Calculated properties

Mn3Ir (space group P63/mmc), (0001) surface, 8.0 Å film
functional: DFT-PBE
remark: doubtful
D(E) averaged from about 0.2 eV below to about 0.2 eV above E_F: 1.220 states/eV per atom

In3Al2P3As2 (space group Cm)
functional: DFT-PBEsol
CBM effective mass: 0.08 m_e

tetragonal copper titanium sulfide Cu4TiS4 (space group #121)
functional: WC
computed E_g^dir: 1.780 eV

monoclinic ordered Mg0.25Zn0.75GeO3 (space group #5)
functional: SevenNet-l3i5 (machine-learned potential)
transverse acoustic velocity v_T in polycrystalline form: 2.690 km/s
θ_D from the mean sound velocity: 385.8 K

ScAlBr6 (space group R-3)
functional: MS2
remark: doubtful: it includes the strain energy of another functional's geometry
E_f: -1.47 eV/atom

monoclinic ZnSnO3 (zinc metastannate) (space group #12), (001) face, 5.8 Å slab
functional: DFT (LDA)
computed E_g^dir: 2.152 eV
lab value: bulk ZnSnO3 (R-3): band gap 3.7 eV (powder, optical absorption)

trigonal Ag-Cu compound AgCu (space group #156)
functional: DFT-PBEsol
bulk modulus B_0: 135 GPa

hexagonal Re-Fe compound ReFe3 (space group #194), titanium substitutional on rhenium (Ti_Re), 1 out of 6
functional: DFT-PBE
remark: doubtful
total magnetization of the cell: 4.651 μB

O-form phosphorus pentoxide
functional: DFT-PBE
computed largest energy gap near the Fermi level: 5.138 eV
computed E_LUMO − E_HOMO: 5.138 eV
lab value: P2O5 (amorphous): optical gap 8.6 eV (UV absorption edge)

hexagonal Ca-Zn-Cu compound CaZnCu4 (space group #187)
functional: DFT (LDA)
cell volume per atom: 14.2 Å³ per atom

Pb2SnSeTe2 (space group P-3m1), (10-10) surface, 15.7 Å film
functional: DFT-PBE
surface energy γ: 0.29 J/m²

Al2S3 (space group R-3c), (10-10) surface, 3.5 Å film
functional: PW91
ionization energy: 6.34 eV

orthorhombic NbTiZr2HfN5 (space group #44)
functional: MACE-MPA-0 (machine-learned potential)
isotropic shear modulus μ (Hill approximation): 111.7 GPa
aggregate Young's modulus Y (VRH): 294.1 GPa
highest Γ-point phonon frequency of the simulation cell: 519.6 cm^-1
enthalpy of mixing ΔH_mix from the Imm2 end members HfTi3NbN5 and HfZr3NbN5: 14.92 meV/atom
Hill-averaged Poisson ratio: 0.317
v_L (polycrystal): 7.078 km/s

MnNiCl4, In substituting for Mn in a sheet, 16.7% In
functional: DFT-PBE
WF: 5.25 eV

CuPt-type GaAs0.5Sb0.5, (11-20) face, 4.2 Å slab
functional: PET-MAD-S 1.6 (machine-learned potential)
surface energy γ: 0.48 J/m²

monoclinic ordered BiSbS0.5Te2.5 (space group #12)
functional: PBE+D3(BJ)
average bond length from Te to its 3 closest atoms: 3.044 Å

monoclinic Hf3CN2 (space group #11), neutral interstitial carbon (C_i), 24-atom cell, μ_i = μ_i(pure element)
functional: DFT-PBEsol
E_form: 4.56 eV

WMo3N2 (space group Imm2), (100) surface, 8.4 Å film
functional: DFT-PBEsol
surface energy γ: 2.34 J/m²

monoclinic ordered Ta0.5Nb0.5WAs4 (space group #8)
functional: DFT-r2SCAN
E_f: -0.32 eV/atom

orthorhombic CuCsCl2Br (space group #63), (100) face, 7.2 Å slab
functional: DFT-PBE
D(E) averaged from about 0.2 eV below to about 0.2 eV above E_F: 0.620 states/eV per atom
electron spin polarization in an energy window around E_F: -82.47 %
maximum local spin moment: 0.456 μB

trigonal PtSSe (space group #156), phosphorus substitutional on selenium (P_Se) (site 3 of 4), 1 out of 12
functional: rev-vdW-DF2
energy of substitution: 0.24 eV

C49 zirconium disilicide, (001) face, 7.3 Å slab
functional: PBE+rVV10L
computed bandgap energy: 0.00 eV
lab value: bulk ZrSi2 (Cmcm): band gap 0 eV (metallic, no gap)

trigonal HfSSe (space group #156), atomically thin sheet, 3-layer
functional: PBE+D3(BJ)
ionization energy: 5.67 eV

cristobalite-like germanium diselenide (space group #122)
functional: HSE06@PBE
computed E_g^dir: 2.494 eV
lab value: GeSe2 (P21/c): band gap 2.5 eV (crystalline)